- Ta2WSe2Te4 (P3m1), neutral Ta vacancy (site 1 of 2), 36-atom cell, from the pure elements: r2SCAN (remark: doubtful: it includes the strain energy of another functional's geometry) defect formation energy 1.71 eV
- HSbS<sub>2</sub> (P-1), v<sub>H</sub><sup>0</sup> center, 32-atom simulation cell: HSE06+D3(BJ) theoretical largest gap near E<sub>F</sub> 0.967 eV, theoretical energy gap between occupied and unoccupied states 0.703 eV, net μ<sub>spin</sub> per cell 1 μB, maximum spin magnetic moment on a single atom 0.201 μB
- Lu2Ti2O7 (C2/m), neutral Ti vacancy, 33-atom cell: DSH theoretical largest gap near E<sub>F</sub> 4.545 eV, theoretical energy gap between occupied and unoccupied states 4.545 eV, net μ<sub>spin</sub> per cell 4 μB, maximum spin magnetic moment on a single atom 0.891 μB
- Pd2S3 (Pmmn), sheet, 1 layer: HSE06+D3 electron affinity (EA) 4.24 eV
- MnCN<sub>2</sub> (R-3m), P<sub>N</sub> center, on 1 of 16 sublattice sites: optB88-vdW net μ<sub>spin</sub> per cell 0.000 μB, maximum spin magnetic moment on a single atom 4.449 μB
- YWN3 (Ama2), (010) surface, 21.7 Å film: optPBE-vdW (remark: doubtful: it includes the strain energy of another functional's geometry) surface energy σ 1.18 J m-2
- MnAu2Ga (Fm-3m), (110) surface, 6.7 Å film: LDA (remark: doubtful: it includes the strain energy of another functional's geometry) surface energy σ 1.19 J m-2
- MgZr<sub>9</sub>In<sub>2</sub> (P4/mmm), v<sub>In</sub><sup>0</sup> center, 24-atom simulation cell: SOGGA11 electronic DOS in a window of about ±0.4 eV centered on the Fermi energy 1.131 states/eV per atom
- Hf3Zr3C4N2 (P-3m1), O substituting for N, 1 in 6: vdW-DF3-opt2 electronic DOS in a window of about ±0.4 eV centered on the Fermi energy 0.200 states/eV per atom
- Ti4GaGe7 (C2), Si substituting for Ge (site 1 of 5), 1 in 28: LDA (remark: doubtful: it includes the strain energy of another functional's geometry) substitution energy -0.10 eV
- ordered HfS<sub>0.5</sub>Se<sub>1.5</sub>, As<sub>S</sub> center in a sheet, 12.5% As doping: PBEsol (remark: doubtful) E<sub>vac</sub> − E<sub>F</sub> 5.72 eV
- ordered GaSe<sub>0.75</sub>S<sub>0.25</sub> (Pmn2<sub>1</sub>), H<sub>i</sub><sup>0</sup> center, 32-atom simulation cell: MGGAC theoretical largest gap near E<sub>F</sub> 1.567 eV, theoretical energy gap between occupied and unoccupied states 0.000 eV
- Co2Pt2Cu3 (C2/m), (100) surface, 10.2 Å film: HSE06 (remark: doubtful: it includes the strain energy of another functional's geometry) surface energy σ 1.86 J m-2
- SrMg<sub>2</sub>Zn<sub>2</sub> (I4/mmm), Sr<sub>Zn</sub><sup>0</sup> center, 25-atom supercell, referenced to the pure elements: SevenNet-0 (machine-learned potential) defect formation energy 1.81 eV
- ilmenite-type MgGeO<sub>3</sub>: HSE12s theoretical largest gap near E<sub>F</sub> 6.208 eV, theoretical energy gap between occupied and unoccupied states 6.208 eV; vs experiment: MgGeO3 (Pbca): optical gap = 5.68 eV (polycrystal, 295 K, diffuse reflectance)
- Zr<sub>2</sub>TiMoC<sub>4</sub> (P-1): HISS electronic DOS in a window of about ±0.4 eV centered on the Fermi energy 0.246 states/eV per atom